DFT results

## Ti$_4$Al [I4/m, No. 87], using the Zr$_4$Al cell parameters
HISS results
computed band-gap energy: 0.00 eV

## In$_2$Ga$_5$P$_3$Sb$_4$ [R3m, No. 160]
r2SCAN+D4+SOC results
remark: doubtful: so small a gap may close between the k-points
computed band-gap energy: 0.02 eV

## HfZrPtSe$_6$ [P3m1, No. 156], shear strain of +3.38% between the [11-20] and [1-100] directions
HSEsol results
computed band-gap energy: 0.46 eV

## KNi$_2$Se$_2$ [I4/mmm, No. 139], 8 GPa
PBEsol+DMFT results
computed band-gap energy: 0.00 eV
lab value: KNi2Se2 (I4/mmm) at ambient pressure: band gap 0 eV (metallic, no gap)

## Zn$_2$Ga$_3$InO$_8$ [R-3m, No. 166]
HSE06 hybrid DFT results
computed band-gap energy: 3.80 eV

## BaCaPtAl [R3m, No. 160]
HSE06 hybrid DFT results
computed band-gap energy: 0.00 eV

## ZrPtGe [F-43m]
DD-r2SCANH results
computed band-gap energy: 1.58 eV

## Mg$_2$Sn$_2$PAs$_3$ [C2, No. 5]
r2SCAN meta-GGA results
computed band-gap energy: 1.16 eV

## KTlS [P3m1, No. 156]
DD-r2SCANH results
computed band-gap energy: 2.77 eV

## CoPb$_2$I$_6$ [C2/m, No. 12]
r2SCAN+rVV10 results
computed band-gap energy: 0.99 eV

## MgLa2GeO6 [C2/m]
r2SCAN meta-GGA results
computed band-gap energy: 4.45 eV

## InSc [P4/mmm, No. 123]
HSE06 hybrid DFT results
computed band-gap energy: 0.00 eV

## Zn4SeTe3 [R3m]
HSE06 hybrid DFT results
computed band-gap energy: 1.63 eV

## Co$_2$AgAl [P3m1, No. 156], +2% axial strain in the [1-100] direction
r2SCAN+rVV10 results
computed band-gap energy: 0.00 eV

## LiIrSe2 [R-3m]
revPBE0 results
computed band-gap energy: 2.48 eV

## AuGeP [R3m, No. 160]
DFT (PBEsol) results
computed band-gap energy: 0.00 eV

## Rb$_2$SiF$_2$Cl$_4$ [C2/m, No. 12]
HSE06 hybrid DFT results
computed band-gap energy: 5.96 eV

## AlBAsSb [Pmm2, No. 25]
HSE12 results
remark: doubtful
computed band-gap energy: 0.27 eV

## K2Mg2Si2O7 [P-31m], at 4.5 GPa
SCAN0 results
computed band-gap energy: 8.55 eV

## F [C2/m, No. 12], 4.5 GPa
HSE06+D3 results
computed band-gap energy: 5.61 eV

## LiGaSe$_2$ [I-42d, No. 122]
HSE06 hybrid DFT results
computed band-gap energy: 3.18 eV
lab value: band gap 3.3 eV (powder, diffuse reflectance)

## CaMg5As4 [P-3m1], -4.5% biaxial strain in the (10-10) plane
optB88-vdW results
computed band-gap energy: 0.81 eV

## Hg$_2$Zn$_2$S$_3$Te [P3m1, No. 156]
PBE0 results
computed band-gap energy: 0.59 eV

## Mg$_2$Te$_3$O [P2$_1$, No. 4]
DD-PBE0 results
computed band-gap energy: 1.63 eV